formula  space group  method  result  experiment
ScCuSb2S5  Cmc21, orthorhombic  r²SCAN+rVV10  bulk modulus 33 GPa  -
strontium cobaltite (SrCoO3)  C2/c, monoclinic  r²SCAN+U shifted to the HSE06 gap  refractive index at long wavelengths 2.34; electronic permittivity 5.49; refractive index at 589 nm 2.52; birefringence at long wavelengths 0.318; birefringence at 589 nm 0.391; Abbe number 8.9  -
InZn2Ti5  I4/mmm, tetragonal  DFT-r2SCAN  states at the Fermi level 0.57 per eV per atom  -
Zn3K2SiAs4  C222, orthorhombic  r²SCAN shifted to the HSE06 gap  refractive index at 589 nm (along a) 3.42; refractive index at 589 nm (along b) 2.94; refractive index at 589 nm (along c) 3.42  -
PuO(CO3)  P63/mmc  r²SCAN+U  electrons per atom (filled shells, Pu 6d) 1.3; band centre from the valence band top (filled shells, Pu 6d) -3.99 eV; electrons per atom (filled shells, Pu 5f) 4.8; band centre from the valence band top (filled shells, Pu 5f) -1.37 eV; electrons per atom (filled shells, C 2p) 1.4; band centre from the valence band top (filled shells, C 2p) -6.86 eV  -
C3H10BF4N  P21/m, monoclinic  r²SCAN+rVV10  volume 8 Å³ per atom  volume 8.81 Å³/atom (100 K, diffraction)
Mn2Te3  P63/mcm  DFT-r2SCAN  states at Fermi level with spin-orbit coupling 0.33 per eV per atom  -
AlGa2Cu2Ba  Cmcm, orthorhombic  DFT-r2SCAN  volume 19 Å³ per atom  -
ordered Ba0.5Sr0.5CuSn2  Amm2, orthorhombic  DFT-r2SCAN  nearest neighbours (Cu–Sn) 2.57 Å; nearest neighbours (Sr–Sn) 3.51 Å; nearest neighbours (Ba–Sn) 3.55 Å  -
Ra2Ru7O18  P-1  DFT-r2SCAN  energy above hull 0.0 meV/atom; cohesive energy 5.13 eV/atom; density 7.21 g/cm³; formation energy with spin-orbit coupling -1.492 eV/atom  -
RhGa2C4O4Cl7  P-1, triclinic  r²SCAN+rVV10  energy above hull 156 meV/atom; cohesive energy 4.53 eV/atom; density 2.54 g/cm³  -
ZnNb4B  P4/mcc, tetragonal  DFT-r2SCAN  resistivity times mean free path along worst axis 17.0 ×10⁻¹⁶ Ω m²  -
Bi2InNaFr2  Ibam, orthorhombic  r²SCAN+rVV10  calculated least direct gap 0.46 eV; calculated band gap with spin-orbit coupling 0.00 eV  -
Cu2MgSr8  C2/m, monoclinic  DFT-r2SCAN  mean Bader charge (Sr) 0.91 e; mean Bader charge (Mg) -2.33 e; mean Bader charge (Cu) -2.46 e  -
In2CuRh4Cr  P4/mmm, tetragonal  DFT-r2SCAN  mean Bader basin volume (Cr) 10.4 Å³; mean Bader basin volume (Rh) 17.2 Å³; mean Bader basin volume (Cu) 11.6 Å³; mean Bader basin volume (In) 14.0 Å³  -
Zn2InO2(PO4)  C2/c  DFT-r2SCAN  nearest neighbours (P–O) 1.53 Å; nearest neighbours (Zn–O) 1.95 Å; nearest neighbours (In–O) 2.10 Å  -
Zn2AgMg  I-4m2, tetragonal  DFT-r2SCAN  unscreened plasma energy of free electrons 7.73 eV; least unscreened plasma energy over polarisations 7.59 eV; lowest plasmon 10.74 eV; plasmonic quality −ε1/ε2 at 633 nm 0.90; sunlight absorbed by an opaque piece 20 %; daylight through a 10 nm film 17 %  -
LiCmPo2  R-3m  DFT-HSE06  calculated band gap 1.3 eV  -
bismuth oxyselenide (Bi2O2Se)  C2/c, monoclinic  r²SCAN+rVV10  elastic constant (C46) -8.0 GPa  -
Cu2CsBr3  Cmcm, orthorhombic  r²SCAN+rVV10  field gradient Vzz (Cs) 3.36 ×10²¹ V/m²; field gradient's asymmetry (Cs) 0.58; quadrupole coupling size (Cs) 0.278 MHz; highest NQR line (Cs) 0.058 MHz; field gradient Vzz (Cu) -2.23 ×10²¹ V/m²; field gradient's asymmetry (Cu) 0.50  -
GaPt2Ti3  P4/mmm, tetragonal  DFT-r2SCAN  states at the Fermi level per eV per atom of its element (Ti 3d) 0.81; states at the Fermi level per eV per atom of its element (Pt 5d) 0.22; states at the Fermi level per eV per atom of its element (Ga 4s) 0.029; states at the Fermi level per eV per atom of its element (Ga 4p) 0.12  -
RbSbClF3  P-1, triclinic  DFT-r2SCAN  calculated least direct gap 4.69 eV; calculated band gap with spin-orbit coupling 4.55 eV  -
HgZnTe2  Pmc21  r²SCAN+rVV10  elastic constant (C44) 15.1 GPa; elastic constant (C55) 14.8 GPa; elastic constant (C66) 16.2 GPa  -
Pb3Rb2O6  C2/m, monoclinic  DFT-r2SCAN  field gradient Vzz (Rb) -8.92 ×10²¹ V/m²; field gradient's asymmetry (Rb) 0.25; quadrupole coupling size (Rb) 28.8 MHz; highest NQR line (Rb) 14.6 MHz  -